Calculated properties

Q: What does DFT-r2SCAN give for MnCoGe4 [I4/m]?
A: The formation energy from the elements is 0.04 eV/atom.

Q: What does r2SCAN+U give for Ba4Y2Cu5PdO14 [Pmmm]?
A: The mean atoms-in-molecules (AIM) charge on Ba is 1.56 e, the mean atoms-in-molecules (AIM) charge on Y is 2.25 e, the mean atoms-in-molecules (AIM) charge on Cu is 1.11 e, the mean atoms-in-molecules (AIM) charge on Pd is 0.99 e and the mean atoms-in-molecules (AIM) charge on O is -1.23 e.

Task: estimate the r2SCAN+rVV10 result for C13H13N3O2 [P21].
Answer: volume per atom 9.2 A^3/atom

Task: estimate the r2SCAN+rVV10 result for La4PTe2Se [P2/m].
Answer: occupied Te 5s band centre relative to EF -11.95 eV, 5p-projected electron count per Te site in the occupied bands 4.4, occupied Te 5p band centre relative to EF -3.63 eV, 4p-projected electron count per Se site in the occupied bands 4.4 and occupied Se 4p band centre relative to EF -4.41 eV

Q: What does DFT-r2SCAN give for YRh5As2 [Immm]?
A: The reflectivity (450 nm) is 56 %, the reflectivity (550 nm) is 57 %, the reflectivity (633 nm) is 57 % and the reflectivity (650 nm) is 58 %.

Q: What does DFT-HSE06 give for Ra3CoN3 [P63/m]?
A: The theoretical E_gap is 0.00 eV.

Task: estimate the DFT-r2SCAN result for La12Fe3In2 [I4/mmm].
Answer: zz component of the In electric-field-gradient tensor in its principal axis system -7.02 ×10²¹ V/m², EFG asymmetry (In) 0.60, absolute value of the nuclear quadrupole coupling constant of indium 131 MHz and highest In NQR frequency 21.2 MHz

Q: What does r2SCAN+rVV10 give for K3GaBi2 [Ibam]?
A: The electron effective mass along the c axis is 0.088 mₑ, the electron effective mass me* along the a direction is 0.094 mₑ and the electron effective mass along the b axis is 0.11 mₑ.

Task: estimate the DFT-HSE06 result for MnO2 [R-3m].
Answer: theoretical E_gap 3.30 eV
Experiment gives MnO2 (P42/mnm) a band gap of 0.26 eV (powder).

Task: estimate the DFT-r2SCAN result for MnFe8 [I4/mmm].
Answer: formation energy from the elements 0.05 eV/atom

Q: What does r2SCAN+rVV10 give for Y4Sb3Se [Cmmm]?
A: The volume-specific absorption cross-section σ_abs/V of a small sphere in H₂O (400–700 nm) is 12 μm²/μm³ and the volume-specific absorption cross-section σ_abs/V of a small sphere in H₂O (700–1350 nm) is 6.8 μm²/μm³.

Q: What does r2SCAN+rVV10 give for CaAg2GeSe4 [Pmn21]?
A: The E(VB) − E(VB−1) is 0.00 eV.

Task: estimate the DFT-r2SCAN result for Bi2O3(SeO4) [P1].
Answer: pressure derivative of the band gap -16.7 meV/GPa, theoretical volumetric deformation potential of the energy gap 0.80 eV, theoretical direct band gap deformation potential ∂Eg,dir/∂ln V 1.45 eV, d ln μ/d ln V of the magnetic moment μ 0.10 and inverse volume compressibility 47.9 GPa

Q: What does r2SCAN+rVV10 give for Rb3K3Te2S4 [P-62m]?
A: The absolute value of the nuclear quadrupole coupling constant of sulfur is 48.0 MHz and the highest S NQR frequency is 24.0 MHz.

Task: estimate the DFT-r2SCAN result for La2MgAu4Ge3 [P-4m2].
Answer: stiffness matrix element C11 151 GPa, stiffness matrix element C12 49.3 GPa, stiffness matrix element C13 77.9 GPa, stiffness matrix element C33 129 GPa, stiffness matrix element C44 43.6 GPa and stiffness matrix element C66 36.3 GPa

Q: What does DFT-r2SCAN give for bixbyite-type Al2O3?
A: The E(VB) − E(VB−1) is 0.00 eV.

Task: estimate the r2SCAN+U result for Rb2NiNp3O12 [C2/m].
Answer: volume magnetization μ0M 0.11 T

Q: What does DFT-r2SCAN give for Ce3PdIn11 [P4/mmm]?
A: The theoretical E_gap is 0.00 eV.
As measured, it has a band gap of 0 eV (a metal, no gap).

Task: estimate the DFT-r2SCAN result for K2H2S [I4/mmm].
Answer: effective mass of electrons 0.61 mₑ

Q: What does DFT-r2SCAN give for Ni2FeSi [P4/mmm]?
A: The interband ε2 at 3 eV is 13 and the interband ε2 at 5 eV is 8.2.

Task: estimate the DFT-r2SCAN result for CuInGeS4 [I-4].
Answer: electron effective mass for density of states calculations 0.24 mₑ, effective density of states in the conduction band at room temperature 3e+18 cm⁻³, ΔE to next CB 1.12 eV, valence-band hole effective mass 1.5 mₑ, valence-band density-of-states effective mass 2.9 mₑ and hole effective density of states (Nv) at room temperature 1.2e+20 cm⁻³

Q: What does DFT-r2SCAN give for ordered Ba0.5Ca2.5Mg2 [P4/mmm]?
A: The volume per atom is 35.7 A^3/atom.

Task: estimate the DFT-r2SCAN result for La2RuCu [P21/m].
Answer: resistivity × MFP, worst axis 28.7 ×10⁻¹⁶ Ω m²

Q: What does DFT-r2SCAN give for Ba3PdGa2 [C2/c]?
A: The zz component of the Pd electric-field-gradient tensor in its principal axis system is -14.8 ×10²¹ V/m², the EFG asymmetry (Pd) is 0.34, the absolute value of the nuclear quadrupole coupling constant of palladium is 236 MHz, the highest Pd NQR frequency is 69.4 MHz, the zz component of the Ga electric-field-gradient tensor in its principal axis system is -7.40 ×10²¹ V/m² and the EFG asymmetry (Ga) is 0.27.